PdCo (P3m1) | GGA-PBE | magnetization M: 1.1 Bohr magnetons per atom [measured: PdCo (alloy, Fm-3m): saturation moment per atom = 1.165 μB (magnetic induction)]
CdVO$_3$ (P4mm) | HSE | magnetization M: 0.2 Bohr magnetons per atom [measured: CdVO3 (Pnma): net moment = 0.2 μB/atom (roughly, at 2 K, by SQUID magnetometry, on a polycrystal)]